DFT results

NiMnO₃ (R3c) by HSE06 hybrid DFT => maximum local magnetic moment 2.59 μB, magnetization 0.25 T, energy of the lowest non-ferromagnetic order relative to the ferromagnetic state -42 meV per magnetic atom [measured: NiMnO3 (R-3): ordered moment 2.2 μB (for Mn, neutron diffraction); NiMnO3 (ilmenite, R-3): saturation magnetisation 0.126 T (298 K)]
Y₁₅Zr₂₂N₄₀ (R3̄m) by r2SCAN meta-GGA => ρ 6.21 g/cm³, cohesive energy 6.81 eV/atom, density of states at the Fermi level 0.137 per eV per atom
Zr₃Ge₄SbTe (Amm2) by r2SCAN meta-GGA => ρ 7.15 g/cm³, energy above the convex hull of competing phases -4 meV/atom, cohesive energy 4.88 eV/atom, density of states at the Fermi level 0.18 per eV per atom
α-aluminium oxide (R3̄c) by r2SCAN meta-GGA => electronic dielectric constant 3.06, wavenumber of the lowest optical phonon at the Γ point 306 cm-1, max. Gamma-point phonon frequency (incl. LO/TO splitting) 906 cm-1 [measured: electronic permittivity 3.1 (single crystal, 300 K)]
MgScZrN₃ (C2/m), neutral vacancy on the N sublattice by r2SCAN meta-GGA => change in total cell magnetization due to one vacancy 0.00 μB
Y₆AlGe₂S₁₄ (P3) by r2SCAN meta-GGA => shear modulus 31 GPa, Young modulus 81 GPa
rutile-type ZrO2 (P42/mnm) by r2SCAN+rVV10 => shear modulus 99 GPa, Young modulus 257 GPa [measured: ZrO2 (baddeleyite, P21/c): shear modulus 97 GPa; ZrO2 (phase not stated): Young's modulus 210 GPa (ceramic, sintered)]
KNa₃Pt₄As₄S₈ (P1) by r2SCAN meta-GGA => abs(E_c↑ − E_c↓) 0.00 eV, energy separation to the next conduction band at the CBM 0.30 eV, minimum splitting between the top two valence bands near the VBM 0.02 eV, smallest principal effective mass of holes 0.81 m0, m_h* along the heaviest direction 4.78 m0, energy separation between the VBM and the opposite-spin valence band edge 0.00 eV
(001) Nb₂TeBr₃ surface (C2/m) by r2SCAN+D4 => surface energy per unit area 0.10 J/m^2
Nb3Sn (P4/mmm) by r2SCAN meta-GGA => ρ 8.46 g/cm³, cohesive energy 5.60 eV/atom, density of states at the Fermi level 0.811 per eV per atom [measured: Nb3Sn (Cr3Si type, Pm-3n): density 8.92 g/cm³ (from X-ray cell, X-ray density)]
La4IrIn12 (Im-3m) by r2SCAN meta-GGA => magnetization M 0.00 μB/atom
BaNb2O4 (Cmm2) by r2SCAN meta-GGA => volume 14.3 Å3/atom
HfWC2 (R3m) by r2SCAN meta-GGA => incompressibility 312 GPa
MgGa2Si(BO3)4 (R-3), neutral O vacancy, O-rich by r2SCAN meta-GGA => defect formation energy 5.26 eV
(102) Mg₂HgCdS₄ surface (I4̄2m) by r2SCAN meta-GGA => non-dissociative H₂ adsorption energy with the r2SCAN functional -0.14 eV
YHfNi₂ (Amm2) by r2SCAN meta-GGA => incompressibility 110 GPa
Ca13Pb2Ti15Tc2O48 (P1), (011) surface by r2SCAN meta-GGA => surface energy per unit area 1.20 J/m^2
NaY₂Al₇C₇ (P6₃/mmc), He interstitial by r2SCAN meta-GGA => single-atom helium binding energy in the host -1.12 eV, volume change on inserting one He atom 7.5 Å3, He-induced change in net cell magnetic moment (one atom added) 0.00 μB
Ca₇Ti₈TcO₂₄ (Pmm2) by r2SCAN meta-GGA => enthalpy of formation -3.28 eV/atom
CuGeAsTe (C2/m) by r2SCAN meta-GGA => volume 24.5 Å3/atom
hübnerite (manganese(II) tungstate) by r2SCAN+U => ρ 7.22 g/cm³, energy above the convex hull of competing phases -96 meV/atom [measured: density 7.2 g/cm³ (monoclinic, 298 K)]
Ru2MnGe (Fm-3m) by r2SCAN meta-GGA => maximum local magnetic moment 3.37 μB, magnetization 0.00 T, modulus of the electron spin polarization P(E_F) 0.00 %, energy of the lowest non-ferromagnetic order relative to the ferromagnetic state -77 meV per magnetic atom [measured: ordered moment 3.8 μB (for Mn, neutron diffraction)]
Mn3Pd (Pm-3n) by r2SCAN meta-GGA => ρ 7.64 g/cm³, energy above the convex hull of competing phases 25 meV/atom, cohesive energy 3.69 eV/atom, density of states at the Fermi level 0.44 per eV per atom
CsPt₂Si₂ (I4/mmm) by r2SCAN meta-GGA => enthalpy of formation -0.54 eV/atom
CrTe₁₆S₇O₅₆ (Pm) by r2SCAN+rVV10 => volume 14.3 Å3/atom
ZnAl₂SiN₄ (Cm) by r2SCAN meta-GGA => enthalpy of formation -1.30 eV/atom
(110) TiFe₃Co₈Ge₄ surface (Pm3̄m) by r2SCAN meta-GGA => surface energy per unit area 2.05 J/m^2
PdW4S8 (P63mc) by HSE06 hybrid DFT => calculated energy gap 1.13 eV
(001) Ba₂BiRhO₅ surface (Cmcm) by HSE06, as a correction to r2SCAN+rVV10 (remark: from the mean of two faces 0.7 eV apart; the crystal distorts in a learned potential) => HSE06 ionisation potential (IP) for the lowest-energy facet 3.18 eV, EA (HSE06) 1.91 eV
CuP2 (P21/c) by r2SCAN+rVV10 => incompressibility 103 GPa
Na₆BaTi₈O₂₀ (R3̄), neutral vacancy on the O sublattice, under oxygen-rich conditions by r2SCAN+U => defect formation energy 5.60 eV
Sc₂GaAlO₆ (P2₁/c) by HSE06+D3 => calculated minimum direct band gap 6.82 eV, calculated band gap including spin-orbit coupling 6.75 eV, ρ 5.00 g/cm³, energy above the convex hull of competing phases 25 meV/atom